When Cs₂MgSnSe₄ (I-42m, no. 121) is calculated with B1WC, the theoretical smallest direct gap is 2.907 eV.

When Cs₃K₂AgSb₂ (R-3m, no. 166) is calculated with AM05 (remark: doubtful: it includes the strain energy of another functional's geometry), the E_f is -0.47 eV atom⁻¹.

When palladium monoselenide (P6₃mc, no. 186) is calculated with LDA (VWN), the electronic density of states near the Fermi level (within about 0.2 eV) is 0.857 states/eV per atom and the average electron speed at the Fermi level is 4.619 10⁵ m/s.

In the lab, unstrained Fe (γ (fcc), Fm-3m) shows an ordered moment of 0.7 μB (for Fe, approximate, metastable γ-Fe at low temperature). When fcc elemental iron (Fm-3m, no. 225) (uniaxial strain ε = -1.5% along [110]) is calculated with DFT-r2SCAN, the electronic density of states near the Fermi level (within about 0.2 eV) is 0.805 states/eV per atom, the average electron speed at the Fermi level is 4.530 10⁵ m/s, the electron spin polarization in an energy window around E_F is -66.95 %, the highest spin moment of any atom is 2.835 μB, the elastic strain energy is -18.56 meV atom⁻¹ and the applied uniaxial stress (σ > 0 for tension) is 7.199 GPa.

When NbWMoSe₆ (P3m1, no. 156) is calculated with OFR2, the electronic density of states near the Fermi level (within about 0.2 eV) is 0.321 states/eV per atom.

When SnVF₅ (Immm, no. 71) (in the ferromagnetic phase) is calculated with DFT-PBEsol, the electronic density of states near the Fermi level (within about 0.4 eV) is 0.454 states/eV per atom, the electron spin polarization in an energy window around E_F is 100 %, the Voigt–Reuss–Hill shear modulus is 23.19 GPa, the VRH Young's modulus is 63.18 GPa, the highest spin moment of any atom is 1.599 μB and the ν_H is 0.362.

When RhIn₃ (P4₂/mnm, no. 136) is calculated with PET-OMat-S (machine-learned potential), the average volume per atom is 23.0 Å3/atom.

We ran DFT-PBEsol on NbCo4Ga3 (I4/mmm) and found that its density is 9.219 g/cm3, its mean nearest-neighbour (NN) spacing is 2.494 Å, its a-axis length is 4.087 Å, its unit-cell parameter c is 11.60 Å and its Nb-site bond length averaged over the 8 nearest neighbours is 2.528 Å.

We ran PET-OMat-S (machine-learned potential) on Co₂Ti₃Ge₄ (C2/m, no. 12) and found that its K_0 is 136 GPa.

We ran DFT-PBEsol on Na3NiO2 (P42/mnm) (no spin) (remark: doubtful: the average over energy may be far from the value at the Fermi level itself, and can even change the other way) and found that its electronic density of states near the Fermi level (within about 0.4 eV) is 0.933 states/eV per atom.

We ran optB86b-vdW+SOC on NbAu₂Co (P4/mmm, no. 123) (with the lattice vectors of NbIr₂Co) and found that its electronic density of states near the Fermi level (within about 0.2 eV) is 1.626 states/eV per atom and its highest spin moment of any atom is 0.002 μB.

When anti-NiAs-type niobium(III) nitride (uniaxial strain ε = +3% along [11-20]) is calculated with LAK, the electronic density of states near the Fermi level (within about 0.2 eV) is 0.169 states/eV per atom and the average electron speed at the Fermi level is 4.703 10⁵ m/s.

We ran DFT (LDA) on HfFeIr₂ (P4/mmm, no. 123) and found that its net magnetic moment μ is 0.38 μ_B/atom.

When Mg₃LaSc₂ (P4/mmm, no. 123) is calculated with DFT-HSE06, the E_f is -0.06 eV atom⁻¹.

We ran MACE-MPA-0 (machine-learned potential) on Zn4InAlO7 (P63/mmc) and found that its average volume per atom is 12.0 Å3/atom.

We ran r2SCAN+D3(BJ) on silver(I) tricyanomethanide (Ima2, no. 46) (ε_biax = -0.8% in the (010) plane) and found that its average volume per atom is 14.9 Å3/atom.

Experiment gives MnBiO3 (monoclinic perovskite, C2) an ordered moment of 3.2 μB (for Mn, 20 K, neutron powder diffraction). We ran DFT (LDA) on MnBiO₃ (Pm-3m, no. 221) and found that its electronic density of states near the Fermi level (within about 0.2 eV) is 0.266 states/eV per atom, its electron spin polarization in an energy window around E_F is -16.76 % and its highest spin moment of any atom is 3.563 μB.

When Ba2ScBiN6 (P4/mmm) (+0.8% uniaxial strain along [110]) is calculated with MGGAC, the theoretical energy band gap is 0.00 eV.

We ran DFT-r2SCAN on Ti2Co3NiAl10 (Amm2) (-1.6% uniaxial strain along [010]) and found that its maximum first-shell Al–neighbour separation r_max is 3.017 Å and its average transverse strain is 0.316 %.

When SnP₂O₆F₂ (P-3, no. 147) is calculated with r2SCAN+D3(BJ) (remark: doubtful), the directional harmonic mean hole mass ⟨1/m_h*⟩⁻¹ is 3.343 m₀.

Experimentally, Ni (Fm-3m) has a saturation moment per atom of 0.62 μB (experimental value quoted from the CRC Handbook). We ran DFT (LDA) on nickel and found that its net magnetic moment μ is 0.60 μ_B/atom.

When Ti4Mo3 (Cm) (+2% biaxial strain in the (010) plane) is calculated with PET-MAD-S 1.6 (machine-learned potential), the elastic strain energy is 9.495 meV atom⁻¹ and the average of the two in-plane principal stresses (tension taken as positive) is 4.638 GPa.

When MnTe (P63/mmc) is measured, the formation enthalpy is -109 kJ/mol (at 298 K, from electromotive forces at 300–450 K). We ran DFT (LDA) on manganese monotelluride (P6₃/mmc, no. 194) (remark: not the ground state; doubtful: it includes the strain energy of another functional's geometry) and found that its E_f is 0.17 eV atom⁻¹.

We ran GFN1-xTB (tight binding) on Zr₃TiSe₈ (Cmmm, no. 65) and found that its average volume per atom is 24.4 Å3/atom.

We ran DFT-r2SCAN on Zn₂GaAl (C2/m, no. 12) (ε_biax = -1.2% in the (001) plane) and found that its average volume per atom is 15.3 Å3/atom.

We ran rev-vdW-DF2 on HfNiC₂ (P4/nmm, no. 129) and found that its electronic density of states near the Fermi level (within about 0.2 eV) is 0.280 states/eV per atom.

We ran PET-OMat-S (machine-learned potential) on Hf2Ir2Co2InGa (P-4m2) and found that its K_0 is 162 GPa.

We ran DFT-PBEsol on CaFeSb₂O₆ (R3, no. 146) and found that its a-axis length is 5.458 Å, its unit-cell parameter c is 15.31 Å, its density is 5.493 g/cm3 and its mean nearest-neighbour (NN) spacing is 2.078 Å.

We ran vdW-DF on Si₇GeSn₆ (Imm2, no. 44) (remark: doubtful: it includes the strain energy of another functional's geometry) and found that its E_f is 0.20 eV atom⁻¹.

We ran EAM (force field) on Ti₅WCo₄ (P4/mmm, no. 123) (remark: without LO-TO splitting) and found that its top zone-centre optical mode is 267 cm⁻¹.

We ran SG4 on tungsten hemiboride (I4/mcm, no. 140) (sheared by +1.8% between the [001] and [100] axes) and found that its electronic density of states near the Fermi level (within about 0.2 eV) is 0.574 states/eV per atom.

When LaAgTiO₄ (P4/nmm, no. 129) (pressure: 9 GPa) is calculated with DFT-PBEsol, the CBM effective mass is 0.79 m₀.